| compound | space group | case | functional | remark | result | observed |
|---|---|---|---|---|---|---|
| (001)-oriented monoclinic NbNiO<sub>4</sub> surface | P2/c | 5.0 Å thick | r²SCAN+rVV10 | - | highest spin moment of any atom 0.813 μ_B | - |
| (010)-oriented orthorhombic ordered Zr<sub>0.5</sub>Ti<sub>0.5</sub>O<sub>2</sub> surface | P2<sub>1</sub>2<sub>1</sub>2 | 12.8 Å thick | DFT (PBE) | - | average nearest-neighbor distance ⟨d<sub>NN</sub>⟩ 1.919 Å; film thickness measured between the outermost atomic centers 11.96 Å; minimum interatomic distance 1.821 Å | - |
| orthorhombic ordered Hf<sub>0.25</sub>Ti<sub>0.75</sub>Si<sub>2</sub> | Amm2 | - | DFT-LDA | - | DOS near E<sub>F</sub> (about ±0.4 eV) 0.295 states/eV per atom | - |
| monoclinic Sn<sub>4</sub>HfS<sub>10</sub> | C2/m | - | MACE-MPA-0+D3(BJ) (machine-learned potential) | - | ΔH<sub>f</sub> -0.77 eV per atom | - |
| (010)-oriented high-temperature LaBO<sub>3</sub> surface | - | 5.1 Å thick | HSE06+D3(BJ) | - | ionization potential 7.64 eV | - |
| (100)-oriented tetragonal BiSrBa surface | I4/mmm | 10.2 Å thick | DFT (PBEsol) | - | WF 2.37 eV | - |
| monoclinic ZnSn<sub>5</sub>O<sub>6</sub> | Pm | - | PBE+D3(BJ) | - | average volume per atom 17.5 Å³ per atom | - |
| AuSb2 | Pa-3 | - | DFT (PBE) | - | DOS near E<sub>F</sub> (about ±0.4 eV) 0.442 states/eV per atom | - |
| 4H-CdI<sub>2</sub> | P6<sub>3</sub>mc | - | SevenNet-0+D3(BJ) (machine-learned potential) | - | ΔH<sub>f</sub> -0.90 eV per atom | CdI2 (phase not stated): formation enthalpy = -48.4 kcal/mol (298 K) |
| MoS2 | - | neutral Mo vacancy in a sheet, under +1.2% of biaxial strain in its plane, 36-atom cell | DFT (PBEsol) | - | electron affinity (EA) 5.59 eV | - |
| Ta2NbP3 | Amm2 | (010) surface, 8.2 Å film | DFT (PBEsol) | doubtful: the cell's symmetry or starting geometry may have kept it from a lower structure | average nearest-neighbor distance ⟨d<sub>NN</sub>⟩ 2.474 Å; film thickness measured between the outermost atomic centers 6.710 Å; minimum interatomic distance 2.437 Å | - |
| (100)-oriented monoclinic TaAsP surface | C2/m | 8.0 Å thick | DFT (PBE) | - | WF 4.96 eV | - |
| ordered TiSnTe<sub>0.5</sub>S<sub>1.5</sub>Se<sub>2</sub> | - | 2D sheet | DFT (PBE) | - | E<sub>mix</sub> (reference: TiSnS<sub>2</sub>Se<sub>2</sub> and TiSnTe<sub>2</sub>Se<sub>2</sub> sheets of the same type) -0.010 meV/atom | - |
| CV2 | P-3m1 | - | WC | - | calculated electronic band gap 0.00 eV | VC0.5 (alloy, orthorhombic, Pbcn): band gap = 0 eV (a metal, no gap) |
| monoclinic ordered MgSiAs<sub>0.5</sub>P<sub>1.5</sub> | C2 | - | DFT (PBEsol) | - | effective mass of electrons 0.34 m₀ | - |
| trigonal Ti<sub>3</sub>GaBe<sub>2</sub> | P-3m1 | point defect Be<sub>Ti</sub><sup>×</sup> (next to 6 Be, 2 Ga and 6 Ti), 36 atoms per supercell, pure elements as reference | DFT (r2SCAN) | - | defect formation enthalpy ΔH<sub>f</sub> 0.50 eV | - |
| MnPt3 | - | (111) film, about 9 Å thick, with Ta for the outermost Mn | DFT (r2SCAN) | - | degree of spin polarisation around E<sub>F</sub> 16.41 %; highest spin moment of any atom 4.120 μ_B | - |
| (010)-oriented orthorhombic SnS surface | Pnma | 8.1 Å thick | DFT-LDA | - | electron affinity (EA) 4.31 eV | SnS (Pnma): electron affinity = 3.65 eV (single crystal, 300 K, XPS and IPES) |
| tetragonal NiFeYSi<sub>2</sub> | I-4m2 | - | PET-OMat-S (machine-learned potential) | - | average volume per atom 14.8 Å³ per atom | - |
| trigonal VNbN<sub>2</sub> | P3m1 | - | DFT (PBEsol) | - | ΔH<sub>f</sub> -0.95 eV per atom | - |
| NaAgN2O4 | Cm | C substituting for N (site 2 of 2), 12.5% C | DFT (PBE) | - | lattice parameter a 8.254 Å; unit-cell edge length b 3.693 Å; lattice parameter c 8.178 Å; average bond length at the dopant site (2 nearest neighbors) 1.243 Å; change in cell volume per atom 1.724 % | - |
| trigonal PtS<sub>2</sub> | P-3m1 | 2D sheet, 1-layer slab | DFT-LDA | - | ionization potential 6.52 eV | - |
| (111)-oriented bcc W surface | - | 5.5 Å thick | DFT (PBE) | - | DOS near E<sub>F</sub> (about ±0.2 eV) 0.807 states/eV per atom | - |
| WTi3Si3Ge | Pm | neutral Ti vacancy (next to 2 Ge, 4 Si and 6 Ti), 32-atom cell | DFT (r2SCAN) | - | average displacement of first-nearest-neighbor atoms away from the defect site -0.056 Å; maximum host-atom displacement 0.200 Å | - |
| (11-20)-oriented trigonal Mo<sub>2</sub>CrVN<sub>4</sub> surface | P-3m1 | 5.6 Å thick | DFT (PBE) | doubtful | γ<sub>surf</sub> 2.13 J/m^2 | - |
| ceria (CeO<sub>2</sub>) | Fm-3m | - | HSEsol | - | calculated lowest direct band-gap energy E<sub>dir</sub> 3.589 eV | smallest direct gap = 3.37 eV (fluorite, powder, diffuse reflectance) |
| rhombohedral TaCu<sub>3</sub>Se<sub>3</sub>S | R3m | - | PET-OMat-S (machine-learned potential) | - | ΔH<sub>f</sub> -0.55 eV per atom | - |
| monoclinic Ga<sub>2</sub>In<sub>4</sub>P<sub>3</sub>As<sub>3</sub> | Cm | point defect V<sub>P</sub><sup>×</sup> (site 3 of 3), 36 atoms per supercell, pure elements as reference | DFT (PBEsol) | doubtful | defect formation enthalpy ΔH<sub>f</sub> 2.32 eV | - |
| hexagonal Mo<sub>2</sub>WNbSe<sub>8</sub> | P-6m2 | point defect W<sub>Mo</sub><sup>×</sup>, 36 atoms per supercell, pure elements as reference | r²SCAN+rVV10 | - | defect formation enthalpy ΔH<sub>f</sub> 0.42 eV | - |
| (111)-oriented cubic Ga<sub>3</sub>Lu surface | Pm-3m | 7.2 Å thick | MACE-MPA-0 (machine-learned potential) | - | γ<sub>surf</sub> 0.91 J/m^2 | - |
| PbMg | - | (100)-cut slab, about 11 Å thick, orientation given in the ordered crystal's axes, with lithium in place of the outermost magnesium | WC | - | DOS near E<sub>F</sub> (about ±0.2 eV) 0.554 states/eV per atom | - |
| trigonal ZrSSe | P3m1 | 2D sheet, layer count 5 | DFT (r2SCAN) | - | calculated lowest direct band-gap energy E<sub>dir</sub> 1.375 eV | - |